Computed values

monoclinic germanium disulfide (P2₁/c) was studied in HSE06+D3, where its volumetric mass density equals 2.962 g/cc, its average nearest-neighbor distance ⟨d_NN⟩ equals 2.214 Å, its lattice constant a equals 6.407 Å, its cell parameter along the b axis equals 8.138 Å, its c-axis lattice parameter equals 6.040 Å and its conventional unit cell angle β equals 103.2 degrees. In the lab, GeS2 (phase not stated) shows a density of 3.01 g/cm³.
InAl5N6 (P3m1) (-2% biaxial strain in the (0001) plane) was studied in DFT (PBEsol), where its electron effective mass m* equals 0.39 mₑ.
orthorhombic ordered Cd₀.₆Hg₀.₄S (Imm2) (-0.75% (001) biaxial strain) was studied in HSE06 hybrid DFT, where its mean atomic volume equals 25.7 Å³ per atom.
Within HSE06 hybrid DFT, ilmenite-type MgGeO3 (R-3) (R-3 order with 25% unlike pairs) is found to have a calculated electronic band gap of 6.01 eV. As measured, MgGeO3 (Pbca) has an optical gap of 5.68 eV (polycrystal, 295 K, diffuse reflectance).
Within DFT (PBEsol), tetragonal Cu₃Ni (P4/mmm) is found to have a volumetric mass density of 9.299 g/cc, an average nearest-neighbor distance ⟨d_NN⟩ of 2.487 Å, a lattice constant a of 2.508 Å, a c-axis lattice parameter of 7.077 Å and a mean distance d_avg of the 12 nearest atoms from the Cu site of 2.512 Å.
Within PET-MAD-S 1.6+D3(BJ) (machine-learned potential), tetragonal CaSbTe₂F (P4/nmm) is found to have an elastic stiffness c11 of 89.36 GPa, an elastic stiffness c12 of 44.91 GPa, an elastic stiffness c13 of 25.68 GPa, an elastic stiffness c33 of 63.32 GPa and an elastic stiffness c44 of -3.49 GPa.
Within HISS, orthorhombic C₂H₃N₅O₂ (P2₁2₁2₁) is found to have a calculated direct gap E_g,dir of 5.594 eV.
Within BEEF-vdW, monoclinic FeCoPd₄Ni₅ (Cm) ((001) plane strained biaxially by +3%, remaining dimensions unchanged) is found to have a total magnetic moment per atom of 0.85 μB/atom.
tetragonal RbAuC₂ (P4/mmm) was studied in DFT-LDA, where its calculated electronic band gap equals 1.81 eV.
rhombohedral MgZnPbMnO₆ (R3) was studied in DFT (PBEsol), where its formation enthalpy equals -1.63 eV per atom.
Within DFT (PBEsol), hexagonal TaCu₅ (P-62m) (+1% uniaxial strain parallel to [0001]) is found to have a DOS near E_F (about ±0.2 eV) of 0.418 states/eV per atom, a ΔE vs. the undeformed cell of 0.794 meV/atom and a σ_uniaxial (tensile > 0) of 2.500 GPa.
RbGaBiH (P3m1) was studied in SG4 (remark: without LO-TO splitting), where its highest phonon wavenumber at q = 0 (without LO–TO splitting) equals 1529 cm⁻¹.